{"compound": "V11Mo", "space_group": "Immm", "system": "+1.5% uniaxial strain along [010], other dimensions held", "method": "HSE", "calculated bandgap [eV]": 0.00}
{"compound": "Ag2CdSiSe3Te", "space_group": "Cm, no. 8", "system": "at 1.5 GPa", "method": "HSE", "calculated bandgap [eV]": 1.28}
{"compound": "PbSnZnSe3", "space_group": "Imm2", "method": "r²SCAN", "calculated bandgap [eV]": 0.00}
{"compound": "NbGeO4", "space_group": "I-4", "method": "optB86b-vdW", "calculated bandgap [eV]": 0.00}
{"compound": "TiSiC2", "space_group": "R3m, no. 160", "system": "R3m ordering, 38% unlike pairs", "method": "HSE", "calculated bandgap [eV]": 1.82}
{"compound": "Sc2O3", "space_group": "Pbcn, no. 60", "method": "LDA", "calculated bandgap [eV]": 3.49, "observed": "Sc2O3 (Ia-3): band gap 6.0 eV (approximate)"}
{"compound": "Cd5Hg3Se6Te2", "space_group": "R3m, no. 160", "method": "CAM-B3LYP", "calculated bandgap [eV]": 2.35}
{"compound": "Sc2Au2Cd3", "space_group": "R-3m, no. 166", "system": "-3.6% biaxial strain in (0001), no Poisson relaxation", "method": "MS-B86bl", "calculated bandgap [eV]": 0.00}
{"compound": "MnZn", "space_group": "P4/mmm, no. 123", "method": "r²SCAN", "calculated bandgap [eV]": 0.00}
{"compound": "BaAl4S7", "space_group": "C2/c", "method": "HSE", "calculated bandgap [eV]": 3.89}
{"compound": "CaPd4O8", "space_group": "R-3m", "system": "+1.5% biaxial strain in the (0001) plane", "method": "r²SCAN", "calculated bandgap [eV]": 0.00}
{"compound": "Mg2Cd3SSe4", "space_group": "Imm2", "method": "r²SCAN", "calculated bandgap [eV]": 1.83}
{"compound": "Pd5Cu", "space_group": "P4/mmm", "system": "on the lattice of Pd5Ag", "method": "vdW-DF3-opt1", "calculated bandgap [eV]": 0.00}
{"compound": "Au2GaPb2", "space_group": "Cmc21, no. 36", "method": "HSEsol", "calculated bandgap [eV]": 0.00}
{"compound": "NiLiAs", "space_group": "F-43m, no. 216", "method": "AM05", "calculated bandgap [eV]": 0.00}
{"compound": "BaCrO4", "space_group": "I41/a, no. 88", "system": "at 5 GPa", "method": "HSE", "calculated bandgap [eV]": 4.12, "observed": "BaCrO4 (Pnma) at ambient pressure: band gap 2.6 eV"}
{"compound": "Fe2AlB2", "space_group": "Cmmm, no. 65", "method": "LDA (VWN)", "calculated bandgap [eV]": 0.00, "observed": "band gap 0 eV (metallic, no gap)"}
{"compound": "Cu2CdGeS3Te", "space_group": "Cm, no. 8", "method": "LDA", "calculated bandgap [eV]": 0.15}
{"compound": "KAuS2", "space_group": "Cmcm, no. 63", "system": "using the RbAuS2 cell parameters", "method": "HSE", "calculated bandgap [eV]": 1.94}
{"compound": "Xe", "space_group": "P63/mmc, no. 194", "system": "at 1.5 GPa", "method": "PBE0", "calculated bandgap [eV]": 8.14, "observed": "Xe (Fm-3m) at ambient pressure: band gap 9.29 eV"}
{"compound": "K2Li2SrP2", "space_group": "R-3m, no. 166", "system": "biaxially strained by -2% in the (0001) plane", "method": "HSE", "calculated bandgap [eV]": 0.00}
{"compound": "Mn3Ta5", "space_group": "P4/mmm, no. 123", "method": "r²SCAN", "calculated bandgap [eV]": 0.00}
{"compound": "Cs4TaNb3N8", "space_group": "P-4, no. 81", "method": "OFR2", "calculated bandgap [eV]": 1.85}
{"compound": "stannite-type Cu2CdGeTe4", "method": "SOGGA", "calculated bandgap [eV]": 0.00}